Calculated properties

formula  symmetry  theory  remark  result  measured
MgSiO3  R32  PET-OMAD-S (machine-learned potential)  -  cell volume per atom 9 Å^3/atom  MgSiO3 (Pbca): volume = 10.40 Å³/atom (diffraction)
hexagonal BaAuCu  P-6m2  r2SCAN+D3(BJ)-ATM  -  near-Fermi-level density of states (DOS, window half-width ≈ 0.2 eV) 0.368 states/eV per atom; mean Fermi speed 5.973 10⁵ m/s; direction-averaged Drude plasma frequency 4.025 eV; basal-plane Drude plasma energy ħω_p 4.389 eV; c-axis Drude plasma frequency 3.172 eV; direction-averaged ρλ 22.37 10⁻¹⁶ Ω m²  -
Ca2AgCuP2  P-6m2  PBEsol  without LO-TO splitting  ω_max(Γ) 323 cm⁻¹  -
Mn2Fe4Al3In3  I4/mmm  MACE-MPA-0 (machine-learned potential)  doubtful: it relaxed to a cell whose proportions differ from the given one's by over 8%; without LO-TO splitting  ω_max(Γ) 275 cm⁻¹  -